Formula  Space group  Case  Method  Remark  Result  experiment
SnMgLi₂S₄ (010)  Pmn2₁  -  r2SCAN meta-GGA  -  valence band maximum below the vacuum level 6.40 eV  -
ZrHf  P-6m2  -  r²SCAN+rVV10  -  E_f 0.01 eV per atom  -
Zn₂CuCa₂P₃  P6₃/mmc  -  HSE06 hybrid DFT  -  theoretical energy gap 0.88 eV  -
AuKCs₂Ge₄  Pmmn  -  r2SCAN meta-GGA  -  net spin moment 0.00 Bohr magnetons per atom  -
CuTbAs₂  P4/nmm  -  r2SCAN meta-GGA  4f moments left out  net spin moment 0.00 Bohr magnetons per atom  -
IrMgLa₂O₆  P2₁/c  -  r2SCAN meta-GGA  -  max. atomic moment 0.45 μ_B; saturation magnetic polarisation Js 0.00 T; energy change from FM to the most stable non-FM ordering -4 meV per magnetic atom  ordered moment 0.6 μB (for Ir, new refinement of earlier neutron powder data)
Sc5Pb3  P63/mcm  (10-10) surface  r²SCAN+rVV10  -  work function φ 4.64 eV  -
FeCr2Te4  C2/m  -  r2SCAN meta-GGA  -  bulk elastic modulus 47 GPa  -
CuYS₂  P3m1  -  r2SCAN meta-GGA  -  bulk elastic modulus 80 GPa  -
Sr2ZnTeO6  P21/c  -  HSE06 hybrid DFT  -  theoretical minimum direct band gap 3.50 eV  Sr2ZnTeO6 (C2/m): band gap 4.14 eV (powder, 298 K, diffuse reflectance)
TlMgCl3  Pnma  (001) surface  r²SCAN+rVV10  -  surface formation energy 0.41 J/m²  -
Pd7MoSe16  R-3  -  r²SCAN+rVV10  -  mean atomic volume 19.7 Å3/atom  -
CuIrHf (010)  Cmcm  -  r2SCAN meta-GGA  -  work function φ 4.49 eV  -
ZnLa₆Sb₁₅  Imm2  -  r²SCAN+rVV10  another defect is cheaper  lowest E_f (antisite pair) 1.17 eV  -
Hf₃SiN₂  P6₃/mmc  -  r2SCAN meta-GGA  -  D_calc 11.99 g/cm³; decomposition energy (negative if stable) 149 meV atom⁻¹; energy of cohesion 6.97 eV per atom; Fermi-level density of states 0.27 per eV per atom  -
L21 Zn₂AuAg (110)  -  -  RPBE  -  Ead of H using RPBE 0.28 eV; ΔE_ads(CH₃) at the RPBE level 1.23 eV; RPBE adsorption energy of H relative to that of CH₃ -0.95 eV  -
Pd₃CaAs₂ (11-3)  C2/m  -  r2SCAN meta-GGA  -  surface formation energy 0.88 J/m²  -
In₂Sc₆O  P-3m1  -  r²SCAN+rVV10  -  shear elastic modulus 57 GPa; Young's modulus (Y) 139 GPa  -
CoTmB (001)  P4/nmm  spin-paired calculation  r2SCAN meta-GGA  -  work function φ 3.42 eV  -
Cu₅Si (21-30)  P-62m  -  r2SCAN meta-GGA  -  surface formation energy 1.46 J/m²  -
Sr2CdO3  C2/c  -  r2SCAN meta-GGA  -  E_f -2.30 eV per atom  -
Rb2TiO3  Cmcm  -  r²SCAN+rVV10  -  shear elastic modulus 30 GPa; Young's modulus (Y) 76 GPa  -
Zr8C4O3  C2/m  -  DFT (PBEsol)  -  net spin moment 0.00 Bohr magnetons per atom  -
antifluorite Na₂O  -  -  HSE06 hybrid DFT  -  E_f -1.20 eV per atom  formation enthalpy -99.4 kcal/mol, or -1.44 eV/atom (anti-fluorite, 298 K)